Ca2MoInN (space group P4/mmm) by mBEEF (remark: doubtful: the cell isn't fully relaxed) -> magnetization M 0.38 μB per atom
B1 AlN by hybrid DFT (HSE06) -> calculated direct gap Eg,dir 7.308 eV [observed: AlN (F-43m): smallest direct gap 5.93 eV (film, spectroscopic ellipsometry)]
AsBi2P3 (space group Cm) by DFT (LDA) (remark: doubtful: it relaxed to a cell whose proportions differ from the given one's by over 8%) -> formation energy from the elements 0.17 eV atom⁻¹
rhombohedral In2Ga3As2Sb3 (space group R3m, rhombohedral), ε_biax = +1% in the (10-10) plane by DFT (r2SCAN) (remark: without LO-TO splitting) -> highest phonon wavenumber at q = 0 (without LO–TO splitting) 246 1/cm
hexagonal AgCuGa (space group P-6m2, hexagonal) by hybrid DFT (HSE06) -> calculated Eg 0.00 eV
orthorhombic PtGe, +1.5% biaxial (100) strain at constant perpendicular cell length by r²SCAN+SOC -> N(E) within ~0.2 eV of EF 0.268 states/eV per atom, energy relative to the unstrained structure 7.616 meV/atom, average in-plane normal stress (+ tensile, − compressive) 4.693 GPa
tetragonal V2W (space group I4/mmm, tetragonal) by LDA+SOC -> N(E) within ~0.2 eV of EF 1.122 states/eV per atom, mean Fermi velocity ⟨vF⟩ 4.218 10⁵ m/s
orthorhombic SrMg2Si2O7 (space group Imm2, orthorhombic) by r²SCAN+D3(BJ) (remark: doubtful: it includes the strain energy of another functional's geometry) -> formation energy from the elements -3.02 eV atom⁻¹
tetragonal YInV2O8 (space group I-4, tetragonal) by DFT (PBEsol) -> θD from elastic constants 453.3 K
rhombohedral MgCdC2N4 (space group R-3m, rhombohedral), (2+2) SL by vdW-DF -> atomic volume 12.9 Å3/atom
Cu2ScAlSe4 (space group I-42m), +0.5% biaxial strain in the (001) plane by Hartree-Fock -> energy relative to the unstrained structure 0.226 meV/atom, average in-plane normal stress (+ tensile, − compressive) 0.358 GPa
tetragonal LuFeNO (space group P4/mmm, tetragonal) by DFT (r2SCAN) (remark: doubtful: the run may have ended in a false, metastable or unconverged electronic or spin state) -> N(E) within ~0.2 eV of EF 0.399 states/eV per atom, mean Fermi velocity ⟨vF⟩ 1.846 10⁵ m/s, spin polarization near EF -99.66 %
rock-salt BaTe by B1WC -> calculated Eg 2.42 eV
tetragonal Cs4KCuO2Te (space group P4/mmm, tetragonal) by r²SCAN+D4 -> electron band mass 0.49 mₑ
rhombohedral CsKIn2Cl6 (space group R3, rhombohedral) by PBEsol+D3 -> highest phonon frequency at q = 0 for the cell used in the calculation 259.2 1/cm
As2OS2 (space group Cmc21) by rVV10 -> lattice parameter a 3.519 Å, b 14.97 Å, c-axis length 7.749 Å, ρ_calc 3.742 g/cm³, average distance from each atom to its closest neighbor 2.145 Å, mean nearest-neighbor distance dNN(As) 2.068 Å
cubic Zr6AuSn (space group Pm-3, cubic) by hybrid DFT (HSE06) -> N(E) within ~0.2 eV of EF 0.504 states/eV per atom
C40 VSi2, under uniaxial strain of +1.2% in the [11-20] direction by DFT (PBEsol) -> atomic volume 12.6 Å3/atom [observed: unstrained VSi2 (P6422): volume 12.82 Å³/atom (diffraction)]
orthorhombic Ga3BP3Sb (space group Amm2, orthorhombic) by DFT (r2SCAN) -> lowest zone-center optical phonon frequency (negative if imaginary) 80.92 1/cm
trigonal InGeSbI6 (space group P312, trigonal) by DFT (r2SCAN) (remark: without LO-TO splitting) -> highest phonon wavenumber at q = 0 (without LO–TO splitting) 149 1/cm
YScAg3 (space group Cmcm) by hybrid DFT (HSE06) -> N(E) within ~0.4 eV of EF 0.511 states/eV per atom, modulus of rigidity (Hill average) 24.30 GPa, E_Hill 66.05 GPa, highest phonon frequency at q = 0 for the cell used in the calculation 190.2 1/cm, Poisson's ratio (Voigt–Reuss–Hill average) 0.359, polycrystalline longitudinal sound velocity 3.916 km/s
tetragonal HfZn2Si (space group P4/mmm, tetragonal) by r²SCAN+D3(BJ)-ATM -> formation energy from the elements -0.34 eV atom⁻¹
tetragonal Fe2GeS4 (space group I-42m, tetragonal) by PET-OMat-S (machine-learned potential) -> atomic volume 21.1 Å3/atom
monoclinic Zn3STeSe (space group Cc, monoclinic) by r²SCAN+D4 -> electron band mass 0.14 mₑ
tetragonal PbNi2Sn2O7 (space group I4/mmm, tetragonal) by optPBE-vdW (remark: not the ground state) -> formation energy from the elements -1.29 eV atom⁻¹
MgZnO2 (space group R3m) by GW (G0W0 from r²SCAN) -> calculated Eg 3.71 eV [observed: Mg0.5Zn0.5O (alloy): band gap 4.5 eV (film)]
tetragonal ZrTaPt (space group P4/nmm, tetragonal) by PET-OMat-S (machine-learned potential) -> lowest zone-center optical phonon frequency (negative if imaginary) 59.47 1/cm
monoclinic SrY2F8 (space group C2/m, monoclinic) by DFT (PBEsol) -> lowest zone-center optical phonon frequency (negative if imaginary) -31.45 1/cm, average electronic part of the relative permittivity 2.569, static refractive index n(0) averaged over directions 1.603
triclinic Ga2IClBr4 (space group P1, triclinic) by r²SCAN+D3(BJ) -> lowest zone-center optical phonon frequency (negative if imaginary) 58.18 1/cm
InAl2P2Sb (space group Imm2) by SCAN+rVV10 -> harmonic mean of the directional hole effective masses 0.371 mₑ
monoclinic MoW2N3 (space group Cm, monoclinic) by DFT (PBEsol) -> atomic volume 10.0 Å3/atom
hexagonal CoNiP by SevenNet-0 (machine-learned potential) -> lowest zone-center optical phonon frequency (negative if imaginary) -83.98 1/cm